Calculated properties

V3Rh5 (Amm2), neutral V vacancy (site 2 of 3), 32-atom cell, Rh-rich by MACE-MPA-0 (machine-learned potential) → formation energy 0.84 eV
Mg2CdZnO4 (Cm), neutral Cd-on-Zn antisite, 32-atom cell, from the pure elements by r²SCAN → formation energy 1.14 eV
Ag₂FeLa₅, film with its surfaces parallel to the (010) planes, around 12 Å in thickness, indices relative to the ordered structure's axes, outermost La exchanged for Y by vdW-DF3-opt1 → density of states within about 0.2 eV of the Fermi level 1.082 states/eV per atom
GaVO₂ (R-3m) by HSE06 → density of states within about 0.2 eV of the Fermi level 0.402 states/eV per atom, mean Fermi velocity 4.376 10⁵ m/s
Rb2PdF3Cl (Amm2), (110) surface, 8.9 Å film by HSE06 → ionization energy 5.98 eV
Cu₂NiPt (P4mm) by MACE-MPA-0 (machine-learned potential) → elastic constant C44 102.9 GPa, Poisson's ratio (Hill average) 0.321, longitudinal speed of sound in a polycrystal 4.625 km/s, transverse speed of sound in a polycrystal 2.375 km/s, elastic Debye temperature 339.0 K
Ti2NbPd8 (C2/m), (100) surface, 13.2 Å film by r²SCAN+rVV10 → calculated band gap 0.00 eV
W₃VN₄ (Imm2) by PBEsol (remark: without LO-TO splitting) → highest zone-center phonon 625 cm⁻¹
VZrS₄ (Pc), (010) face, thickness t = 12.0 Å by PBEsol → work function 5.19 eV
CoAuO₂ (R-3m), (11-20) face, thickness t = 7.2 Å by HISS → largest spin moment on one atom 2.987 μB
AlPd₂ (Pnma), Cd_Al defect, 1 out of 8 by r²SCAN → density of states within about 0.4 eV of the Fermi level 0.346 states/eV per atom
WV₆Ge (Amm2), Ge_V⁰ defect (site 3 of 4), calculated in a cell of 32 atoms by PBEsol → density of states within about 0.4 eV of the Fermi level 0.972 states/eV per atom
Rh2CuAl (P4/mmm), neutral Al-on-Rh antisite, 32-atom cell, from the pure elements by PET-OMAD-S (machine-learned potential) → formation energy -0.31 eV
Ni₄Cr (I4/m), (110) face, thickness t = 11.7 Å by r²SCAN → density of states within about 0.2 eV of the Fermi level 1.371 states/eV per atom
PdAl3 (P21/m), Cd substituting for Al (3-fold site), 3.33% Cd by r²SCAN → density of states within about 0.4 eV of the Fermi level 0.257 states/eV per atom
ZrTe₃ (P2₁/m), Br_Te defect (site 3 of 3), 1 out of 24 by rVV10 (remark: doubtful) → density of states within about 0.4 eV of the Fermi level 0.309 states/eV per atom
MgTi2O4 (I41/amd), Mn substituting for Ti, 1 in 8 by PBEsol → density of states within about 0.4 eV of the Fermi level 0.507 states/eV per atom, spin polarisation near the Fermi level -12.11 %, net spin moment of the cell 3.016 μB, largest spin moment on one atom 4.028 μB
Ir₂RuSi₂ (P-3m1) by HISS → density of states within about 0.4 eV of the Fermi level 0.292 states/eV per atom
ZnNiHfMg (F-43m) by PBEsol → lowest optical phonon at the zone centre (negative if imaginary) 119.6 cm⁻¹
W (Pm-3n), Fe substituting for W (12-fold site), 1 in 32 by PBEsol → substitution energy 0.27 eV
In₄Se₃S (Pm) by rVV10 → bulk modulus 29 GPa
CrMo₂NbC₂ (P3m1), Zr_Nb defect, 1 out of 4 by HSE06 (remark: doubtful: the average over energy may be far from the value at the Fermi level itself, and can even change the other way) → density of states within about 0.4 eV of the Fermi level 0.385 states/eV per atom
AlGa₃La₄ (Pmm2) by r²SCAN → volume 28.4 Å³ per atom
AgSbS2 (Pnma) by PBEsol → volume 22.6 Å³ per atom; vs observed: AgSbS2 (C2/c): volume 23.17 Å³/atom (diffraction)